Computed values

Calculations on WS$_{2}$ (P6$_{3}$/mmc, #194) with PBE+D3(BJ) yield a reciprocal of the direction-averaged inverse hole effective mass of 0.636 m₀. When WS2 (single layer, P63/mmc) is measured, the hole mass is 0.39 m_e (monolayer, film, 300 K, parabolic fit of ARPES bands).